First-principles data

compound; space group; case; measured; theory; remark; calculated E_gap [eV]
Si5GeSn4; #160; -; -; mTASK; -; 0.40
CdGa2S2Se2; P1; -; CdGa2S2Se2 (phase not stated): band gap = 2.67 eV (300 K, direct, absorption); HSE06; -; 2.72
BS; #42; cell parameters taken from BSe; unstrained BS (rhombohedral layered r-BS, R-3m): band gap = 3.1 eV (powder, 300 K, UV-visible absorption spectroscopy); CAM-B3LYP; -; 5.72
scheelite-type CaMoO4; I41/a; +6.75% shear strain between [110] and [001]; unstrained CaMoO4 (I41/a): band gap = 4.76 eV (single crystal, optical absorption edge); HSE06; -; 5.04
LaPtNi3Pd; #74; -; -; PBEsol; -; 0.00
MnCoNi2Al4; #123; -; -; HSE06; -; 0.00
MoNi4; I4/m; +0.75% uniaxial strain along [110]; unstrained MoNi4 (I4/m): band gap = 0 eV (metallic, no gap); LDA; -; 0.00
L12 ScPd3; -; -; -; r²SCAN+SOC; -; 0.00
Sc4ZrFe5; #123; P = 6 GPa; -; HSE06; doubtful; 0.00
TiTaCu5Pt; Pmm2; -3.6% biaxial strain in the (001) plane; -; PBEsol; -; 0.00
Mg3HfTi2Ag6; #65; +2% strain along the [100] axis, no transverse cell relaxation; -; MS-PBEl; -; 0.00
ScB4N5; #82; -; -; MS-PBEl; -; 3.83
GeAs4STe6; #164; +0.5% isotropic strain within the (0001) plane; -; r²SCAN+rVV10; -; 0.41
RbYIn2I6; #146; -; -; GW (G₀W₀@r²SCAN); -; 4.34
magnetite (Fe3O4); #227; under uniaxial strain of +1% in the [110] direction; -; r2SCAN; -; 0.00
SeO2; P42/mbc; -3.6% uniaxial strain along [100]; -; GW (G₀W₀@r²SCAN); -; 5.36